compound  space group  case  functional  remark  average volume per atom [Å³/atom]  experimental value
HfRb4Se4  I-42m  +0.75% biaxial strain parallel to (001)  DFT (PBEsol)  -  48.4  -
Co4WHf5  P4/mmm  -  DFT (r2SCAN)  -  16.4  -
Ca4P2HBr  R-3m  -  DFT (r2SCAN)  -  24.6  -
RuTiZrHfN4  P2/m  +4.5% biaxial strain parallel to (001)  DFT (r2SCAN)  -  11.3  -
AlIn3N3As  Pm  -2.4% biaxial strain parallel to (100)  DFT (PBEsol)  doubtful: the k-mesh, or the interpolation on it, may be too coarse  16.3  -
In5RhHf  P4/mmm  at 2 GPa  DFT (LDA)  -  20.0  -
Al3AgBa  I4mm  -  hybrid DFT (HSE06)  -  23.5  -
Nb2LiNaTe4  P-3m1  -  mBEEF  -  23.5  -
D019 SnTi3  P63/mmc  under uniaxial strain of +0.75% in the [0001] direction  PET-MAD-S 1.6 (machine-learned potential)  -  18.0  -
CuRh6Mg  C2/m  -  PET-OMat-S (machine-learned potential)  -  14.0  -
CdCu2Cl4  I-42m  -  GFN1-xTB (tight binding)  -  24.2  -
Pt3Ni4Ge4  P3m1  +1.6% uniaxial strain along [0001]  DFT (PBEsol)  -  14.0  -
C14H12CoN2O10  P-1  -  rVV10  -  9.3  volume 9.77 Å³/atom (293 K, diffraction)
BiAgCa2S4  P2/m  -  AM05  -  22.5  -
BiNiPbF  P4/nmm  under uniaxial strain of +1.5% in the [001] direction  PET-OMAD-S (machine-learned potential)  -  20.1  -
Pd4PtNi5  C2/m  -  EAM (force field)  -  13.0  -